DFT results

- AgIn (P3m1), (11-20) surface, 9.4 Å film: rSCAN calculated band gap 0.00 eV
- monoclinic In2AlP2As (#8): PBE0@PBE calculated band gap 2.31 eV
- monoclinic NaSbO2 (001) (#15), 4.4 Å film: HSE06@PBE calculated band gap 3.67 eV
- tetragonal LiGaO2 (110) (#123), 4.2 Å film: RPBE+D3 calculated band gap 1.28 eV [experimental value: bulk LiGaO2 (Pna21): band gap 5.6 eV (powder, optical band gap)]
- hexagonal Sc2TaNbN4 (#187): GGA-PBEsol calculated band gap 0.00 eV
- tetragonal Pb2MoWO8 (#82): GGA-PBEsol calculated band gap 2.71 eV
- VWSi4 (C2/m): optB86b-vdW calculated band gap 0.00 eV
- alpha-SnS (#62): LDA calculated band gap 0.87 eV [experimental value: band gap 1.1 eV]
- monoclinic InGaAl2N4 (010) (#8), 6.5 Å film: PBE0@PBE calculated band gap 3.42 eV
- cubic Cd4Te3Se (#215): HSEsol calculated band gap 1.20 eV
- WMoSe4 (P-6m2): PBE0@PBE calculated band gap 1.85 eV [experimental value: Mo0.5W0.5Se2 (monolayer, P63/mmc): optical gap 1.57 eV (monolayer, 300 K, photoluminescence)]
- α-TiCl3, freestanding sheet, 1 layer: r2SCAN+rVV10 calculated band gap 0.32 eV
- rhombohedral CeZrO2S2 (#160), freestanding sheet, 1 layer: GGA-PBE calculated band gap 0.54 eV
- GaAl3N4 (P3m1), (11-20) surface, 7.9 Å film: HSE06@PBE calculated band gap 3.57 eV [experimental value: GaAl3N4 (alloy, P63mc): band gap 5.2 eV (film, doped, 295 K, photoluminescence)]
- rutile SnO2 (001), 4.9 Å film: GGA-PBE calculated band gap 0.49 eV [experimental value: SnO2 (P42/mnm): band gap 3.5 eV (n-type electrode)]
- rhombohedral In4AlP4As (11-20) (#160), 4.1 Å film: GGA-PBE calculated band gap 1.86 eV
- cubic Rb2Se: HSE06@PBE calculated band gap 2.60 eV
- monoclinic TaVNbTe6 (#8): revPBE calculated band gap 0.00 eV
- monoclinic Hf3S4Se2 (#12): LDA calculated band gap 0.46 eV
- Sn2SiGeO8 (Pmmm): GGA-PBEsol calculated band gap 1.04 eV
- ε-TaN (10-10) (#189), 16.4 Å film: AM05 calculated band gap 0.00 eV [experimental value: bulk TaN (ε, hexagonal, P-62m): band gap 0 eV (a metal, no gap)]
- β-Si3N4 (0001), 7.3 Å film: PBE0@PBE calculated band gap 4.01 eV [experimental value: bulk Si3N4 (γ, spinel, Fd-3m): band gap 5.05 eV (direct)]
- Ta2O5 (Pmmn): HSE06@PBE calculated band gap 4.00 eV [experimental value: Ta2O5 (phase not stated): band gap 4.0 eV (n-type)]
- orthorhombic Pd4Pt2Si3 (#38): GGA-PBE calculated band gap 0.00 eV